According to MS-B86bl, tetragonal Zn2WZr5 (space group I4/mmm, no. 139) has a volume of 19.4 Å^3/atom.
At the PET-OMat-S (machine-learned potential) level, tetragonal CdZnLa4As8 (space group I-42m, no. 121) (+1.5% uniaxial strain parallel to [100]) shows a volume of 25.1 Å^3/atom.
According to DFT (PBEsol), Ni2Ge (space group P4/nmm) (-1% biaxial strain in the (001) plane) has a volume of 11.8 Å^3/atom.
At the SevenNet-l3i5+D3(BJ) (machine-learned potential) level, monoclinic CdSbO2F (space group P21/m, no. 11) (+2% uniaxial strain parallel to [010]) shows a volume of 15.6 Å^3/atom.
According to DFT (PBEsol), InPtAu6 (space group I4/mmm) has a volume of 17.1 Å^3/atom.
According to r2SCAN meta-GGA, trigonal MnLiKCl6 (space group P312, no. 149) has a volume of 26.2 Å^3/atom.
At the r2SCAN meta-GGA level, monoclinic Pb2CdMgCs4 (space group C2/m, no. 12) shows a volume of 48.4 Å^3/atom.
At the DFT (PBEsol) level, tetragonal Zn4O3S (space group I-42m, no. 121) (-1.6% uniaxial strain parallel to [110]) shows a volume of 13.3 Å^3/atom.
At the rVV10 level, triclinic C10H6Cl2N2S2 (space group P-1, no. 2) shows a volume of 12.3 Å^3/atom. Experimentally, it has a volume of 12.72 Å³/atom (153 K, diffraction).
At the MACE-MPA-0 (machine-learned potential) level, hexagonal Co3SmB2 (space group P6/mmm, no. 191) shows a volume of 11.0 Å^3/atom. Measurements on it find a volume of 11.29 Å³/atom (diffraction).
At the OFR2 level, rhombohedral HgSnPb3S5 (space group R3m, no. 160) shows a volume of 24.3 Å^3/atom.
According to r2SCAN meta-GGA, orthorhombic GaHgTiMg (space group Pmmm, no. 47) has a volume of 17.7 Å^3/atom.
According to optB88-vdW, ZrPdGa (space group P63/mmc) has a volume of 17.2 Å^3/atom.
At the PET-OMat-S (machine-learned potential) level, tetrataenite (FeNi) shows a volume of 11.2 Å^3/atom. In experiments on it, the volume is 11.49 Å³/atom (diffraction).
At the HSE06 hybrid DFT level, cubic Cs3SO4Cl (space group P-43m, no. 215) shows a volume of 28.6 Å^3/atom.
According to r2SCAN meta-GGA, tetragonal Mo2CaBaO8 (space group I-4, no. 82) has a volume of 14.9 Å^3/atom.
At the DFT (PBEsol) level, hexagonal Pt3V (space group P63/mmc, no. 194) (AFM, alternating (0001) planes) shows a volume of 14.4 Å^3/atom. Experiment gives Pt3V (Pm-3m) a volume of 14.59 Å³/atom (diffraction).
According to PET-MAD-S 1.6 (machine-learned potential), hexagonal GaMo4GeC2 (space group P-6m2, no. 187) has a volume of 13.3 Å^3/atom.
At the MACE-MPA-0 (machine-learned potential) level, hexagonal MnTe (manganese telluride) (space group P63/mmc, no. 194) (biaxial ε∥ = +1%, (0001) plane) shows a volume of 24.1 Å^3/atom. In the lab, unstrained MnTe (P63/mmc) shows a volume of 25.25 Å³/atom (diffraction).
According to PET-MAD-S 1.6 (machine-learned potential), monoclinic Sc6PBi5 (space group C2/m, no. 12) has a volume of 25.7 Å^3/atom.
At the DFT-LDA level, 1T-HfTe2 (space group P-3m1) (-1.2% biaxial strain in the (0001) plane) shows a volume of 26.9 Å^3/atom.
According to r2SCAN+rVV10, trigonal MoHf2Se3Te3 (space group P3m1, no. 156) has a volume of 26.1 Å^3/atom.
According to DFT (PBEsol), Co4Ni3 (space group I4/mmm) has a volume of 10.4 Å^3/atom.
According to rigid-ion Morse (force field), triclinic CaGe2O5 (at 3 gigapascals) has a volume of 11.4 Å^3/atom. Experiment gives CaGe2O5 (P-1) at ambient pressure a volume of 11.35 Å³/atom (diffraction).
At the HSE06 hybrid DFT level, tetragonal HgCuLiSiS4 (space group I-4, no. 82) shows a volume of 20.0 Å^3/atom.
At the rev-vdW-DF2 level, trigonal ScGe2InTe5 (space group P3m1, no. 156) shows a volume of 29.0 Å^3/atom.
At the r2SCAN+rVV10 level, hexagonal TaHf5 (space group P-62m, no. 189) shows a volume of 21.4 Å^3/atom.
At the PET-OMat-S (machine-learned potential) level, Rb2BaSn2Se4 (space group C2/m) shows a volume of 36.2 Å^3/atom.
At the DFT (PBEsol) level, tetragonal BiCu2Sr2Sb (space group P-4m2, no. 115) shows a volume of 25.6 Å^3/atom.
According to DFT (PBEsol), tetragonal NbW6Ta (space group P4/mmm, no. 123) has a volume of 16.1 Å^3/atom.
According to DFT (PBEsol), cubic PbPo (lead polonide) (space group F-43m, no. 216) has a volume of 49.4 Å^3/atom. In experiments on PbPo (Fm-3m), the volume is 35.77 Å³/atom (diffraction).
At the DFT (PBEsol) level, tetragonal TiSn2O4 (space group P42/mbc, no. 135) (-1.5% uniaxial strain parallel to [110]) shows a volume of 15.1 Å^3/atom.